Within HSE06, Na2PtO2 (space group Immm) (+1.5% uniaxial strain along [001], other dimensions held) (remark: doubtful: the k-points may have missed a band edge, or a crossing of bands) is found to have a calculated band gap of 3.1 eV.
Within PBE, Lu₃Co₃Ga₈ (space group Immm) is found to have a formation energy of -0.5 eV per atom.
Rb₂ClBr (space group P4/mmm) (+1.5% biaxial strain in the (001) plane) was studied in PBE, where its volume equals 35 Å³ per atom.
BaSi (space group Cmcm) was studied in PBEsol, where its lowest optical phonon at the zone centre (negative if imaginary) equals 75.87 cm⁻¹.
CaZnPt₃O₈ (space group R3m) was studied in PBE0@PBE, where its calculated smallest direct gap equals 3.874 eV.
In experiments on SiO2 (P3221), the band gap is 9.0 eV (quartz, approximate). Within PBE0, alpha-quartz silicon(IV) oxide (space group P3₂21) is found to have a calculated band gap of 8.4 eV.
Within PBE, a sheet of ferrous chromate is found to have a net magnetic moment of 0.7 μB per atom.
Experiment gives unstrained SiC (P3m1) a = 3.08, c = 35.277 Å (diffraction). Experiment gives unstrained SiC (phase not stated) a density of 3.2 g/cm³ (fibre). 14H-carborundum (+0.8% uniaxial strain along [1-100]) was studied in r2SCAN, where its lattice constant a equals 3.095 Å, its lattice constant c equals 35.21 Å, its density equals 3.206 g/cm³, its mean distance to the nearest neighbour equals 1.887 Å, its shortest distance from C to its first shell of neighbours equals 1.887 Å and its longest distance from C to its first shell of neighbours equals 1.895 Å.
IrWO₅ (space group Amm2) was studied in PBEsol, where its formation energy equals -1.4 eV per atom.
Experiment gives unstrained MoN (P63mc) a volume of 10.01 Å³/atom (diffraction). Within PET-OMat-S (machine-learned potential), NiAs-type molybdenum mononitride (space group P6₃/mmc) (+3% uniaxial strain along [11-20]) is found to have a volume of 10 Å³ per atom.
Ta2SiGe (space group Pmmm) was studied in PBE (remark: without LO-TO splitting), where its highest zone-center phonon frequency equals 345 cm⁻¹.
manganese silicon nitride (space group Pna2₁) (spins ferromagnetic) was studied in PBEsol+U, where its net magnetic moment equals 1.2 μB per atom.
GaTa (space group Cmmm) was studied in rSCAN, where its volume equals 16 Å³ per atom.
Within LAK, SnMoS4 (space group P-6m2) is found to have a calculated smallest direct gap of 1.242 eV.
GaAlSb₂ (space group R3m) was studied in GW (G0W0 from PBEsol), where its calculated band gap equals 0.5 eV.
Within revTPSS, CuAu-ordered InGaSb2 (space group P-4m2) is found to have a volume of 32 Å³ per atom.